First-principles data

* C4H16Cl6N2Pt [Immm], uniaxially strained by -1.6% along [100]: HSE06+D3(BJ) calculated smallest direct gap 3.547 eV
* SrSiOSe2 [P2_12_12_1]: r²SCANh volume 23.6 Å³ per atom
* C7H3ClN2O2 [P-1], under an applied pressure of 3 GPa: HSE06+D3(BJ) volume 10.6 Å³ per atom; vs experiment: C7H3ClN2O2 (P-1) at ambient pressure: volume = 12.91 Å³/atom (294 K, diffraction)
* Cu6MgGe [Amm2]: PET-OMat-S (machine-learned potential) transverse speed of sound in a polycrystal 2.040 km/s, elastic Debye temperature 291.4 K